Crystal	Space group	Case	Method	Result	lab value
orthorhombic YCrB<sub>4</sub>	Pbam	-	r²SCAN+rVV10	formation enthalpy -0.7 eV/atom	-
monoclinic Sc<sub>30</sub>C<sub>40</sub>O	Pm	spin-paired calculation	DFT-r2SCAN	atomic volume 12 Å³ per atom	-
Lu16V15O60(PO4)	I-4m2	-	DFT-r2SCAN	atomic volume 13 Å³ per atom	-
CaCuF4	I4/mcm	-	DFT-HSE06	formation enthalpy -3.0 eV/atom	-
orthorhombic CuPtSbS<sub>2</sub>	Pnma	(013) face	r²SCAN+rVV10	work function φ 5.1 eV	-
triclinic Li<sub>3</sub>Ni<sub>5</sub>O<sub>10</sub>	P1	-	r²SCAN+U+rVV10	bulk modulus 115 GPa	-
trigonal Li<sub>3</sub>YPt<sub>2</sub>	P-3m1	-	DFT-r2SCAN	formation enthalpy -0.7 eV/atom	-
Ca4P2O	I4/mmm	-	r²SCAN+rVV10	formation enthalpy -1.9 eV/atom	-
monoclinic Nb<sub>2</sub>S	C2/m	-	r²SCAN+rVV10	bulk modulus 144 GPa	-
cubic perovskite BaMoO<sub>3</sub>	Pm-3m	-	DFT-PBEsol	theoretical density 7.25 g cm⁻³; formation energy with respect to competing phases -40 meV atom⁻¹; electronic density of states at the Fermi level N(E<sub>F</sub>) 0.36 per eV per atom	density = 7.079 g/cm³ (perovskite type, X-ray cell volume)
tetragonal FeAl<sub>2</sub>O<sub>4</sub>	I4<sub>1</sub>/amd	-	r²SCANh	atomic volume 10 Å³ per atom	FeAl2O4 (Fd-3m): volume = 9.69 Å³/atom (diffraction)
orthorhombic HoPdGa<sub>2</sub>	Cmcm	-	DFT-r2SCAN	atomic volume 18 Å³ per atom	-